formula & symmetry & case & experiment & method & remark & result \\
\hline
Pb4SnS3Se2 & Imm2 & (100) in-plane biaxial strain of -3%, no out-of-plane cell relaxation & - & hybrid DFT (HSE06) & - & strain-induced change in total energy 21.45 meV per atom; average in-plane stress (tensile positive) -4.655 GPa \\
YSc3Al4Sn4 & Cm & - & - & DFT (r2SCAN) & without LO-TO splitting & highest Γ-point phonon frequency 285 cm-1 \\
Sc2Se3 & R-3 & - & - & DFT-PBEsol & doubtful & average high-frequency dielectric constant 10.34; direction-averaged lattice contribution to the thermal conductivity at 300 K 3.752 W/(m K); lattice contribution to the thermal conductivity normal to the c axis at 300 K 4.060 W/(m K); lattice thermal conductivity parallel to c (300 K) 3.135 W/(m K); isotropic average of the lattice thermal conductivity tensor at 300 K in the absence of isotopic disorder 3.798 W/(m K); mean long-wavelength refractive index 3.216 \\
RbMgAuS2 & Cmme & - & - & DFT (r2SCAN) & - & calculated smallest direct gap 2.616 eV \\
NS2O & P-1 & at 6 GPa & - & HSE06+D3(BJ) & - & atomic volume 14.4 A^3/atom \\
MoTaNbAl9 & Fmm2 & - & - & r²SCAN+SOC & - & formation energy -0.39 eV atom⁻¹ \\
SnSTe & P3m1 & - & - & rVV10 & - & atomic volume 28.0 A^3/atom \\
Pd7Al & Fm-3m & - & - & PET-OMat-S (machine-learned potential) & without LO-TO splitting & highest Γ-point phonon frequency 231 cm-1 \\
zinc-blende InP & F-43m & shear strain of +1.2% between the [110] and [001] directions & - & DFT (r2SCAN) & - & mean nearest-neighbor separation 2.553 Å; minimum first-shell distance around In 2.553 Å; maximum first-shell In–neighbour separation r_max 2.563 Å \\
MgCd4S5 & I-4m2 & - & - & WC & - & directionally averaged hole effective mass (harmonic mean) 0.390 m0 \\
RbPbSbBr6 & P312 & - & - & DFT (r2SCAN) & - & atomic volume 40.9 A^3/atom \\
BaNiSn3 & I4mm & - & a = 4.82 Å (single crystal, single-crystal X-ray diffraction) & DFT (r2SCAN) & - & ρ 7.156 g/cm^3; mean nearest-neighbor separation 2.767 Å; unit-cell parameter a 4.830 Å; lattice parameter c 10.98 Å; mean Ba-site bond distance (CN = 17) 3.669 Å \\